Computed values

Be2SbTaAs4 in Pmm2
functional: MACE-MPA-0 (machine-learned potential)
minimum optical phonon frequency ω_min at the Γ point (imaginary modes negative): 49.48 cm-1

LaY2LuO6 in Cm, (100) plane strained biaxially by +0.75%
functional: GGA-PBE
maximum first-shell bond length around oxygen: 2.556 angstrom
out-of-plane strain ε⊥ for the (100) orientation: -0.811 %

C5Si7 in Cm
functional: PET-OMat-S (machine-learned potential)
bulk modulus K: 107 GPa

HfC (hafnium monocarbide) in Fm-3m, with the lattice vectors of TaC
functional: PET-OMat-S (machine-learned potential)
polycrystalline P-wave velocity: 6.942 km s⁻¹
transverse acoustic velocity vT in polycrystalline form: 4.058 km s⁻¹
elastic Debye temperature θD: 598.5 K
measured: unstrained HfC (NaCl type, Fm-3m): Debye temperature 552 K (from elastic constants)

B2 FeCo
functional: PW91
magnetic moment per atom: 2.24 μ_B/atom
measured: saturation moment per atom 2.5 μB (ordered CsCl type, 298 K, atomically ordered, approximate value)

PdMnS2 in Pmm2
functional: GGA-PBEsol
remark: not the ground state
mean atomic volume: 18.2 Å³ per atom

Mg2ZnO3 in C2/m, -1% biaxial strain in the (001) plane
functional: GGA-PBEsol
calculated bandgap energy: 2.77 eV

BaSnS2 in R-3m, on the lattice of PbSnS2
functional: PET-OMat-S (machine-learned potential)
minimum optical phonon frequency ω_min at the Γ point (imaginary modes negative): 63.82 cm-1

CaSnPbCl6 in P312
functional: GGA-PBE
me*: 0.63 m_0

HfNiSi in Pnma
functional: GGA-PBE
mean atomic volume: 14.6 Å³ per atom

2H-indium(III) arsenide, pressurized to 0.5 GPa
functional: GFN1-xTB (tight binding)
mean atomic volume: 27.9 Å³ per atom
measured: InAs (F-43m) at ambient pressure: volume 27.79 Å³/atom (diffraction)

CuBiS2 in Pnma
functional: GGA-PBEsol
mean atomic volume: 21.2 Å³ per atom
measured: volume 21.85 Å³/atom (diffraction)

cubic BaTiO3 in Pm-3m, -3.6% uniaxial strain along [111], other dimensions held
functional: rigid-ion Morse (force field)
E_strained − E_unstrained: 18.58 meV/atom
axial stress under uniaxial loading (tensile positive): -13.29 GPa

Nb4As3P in P1, ordered P1 structure with 38% unlike-atom pairs
functional: GGA-PBEsol
energy relative to the Cm ordering: 0.282 meV/atom

α-quartz silicon dioxide, -3.6% strain along [0001], no Poisson relaxation
functional: BKS (force field)
E_strained − E_unstrained: 6.236 meV/atom
axial stress under uniaxial loading (tensile positive): -4.588 GPa

Al3P2As in P3m1
functional: PET-OMat-S (machine-learned potential)
mean atomic volume: 21.7 Å³ per atom